Co-Cu-Ni compound Co4Cu5Ni (space group P2/m) by DFT-PBEsol -> mean distance from the Cu site to its 12 nearest neighbours 2.491 Å
Ba-Zn-Hg-Ga compound BaZnHgGa2 (space group Imm2) by HSE12s -> density of states within about 0.2 eV of the Fermi level 0.371 states/eV per atom
Cu2GeSe3 (space group Cc), under +1.2% shear between [100] and [010] by r2SCAN0 (remark: doubtful) -> calculated band gap 1.2 eV [expt.: unstrained Cu2GeSe3 (Cc): band gap 0.81 eV (300 K, optical absorption edge)]
wurtzite-derived BeSiN2, (010) biaxial strain, ε = -1% by TASK -> electron effective mass 0.45 m_e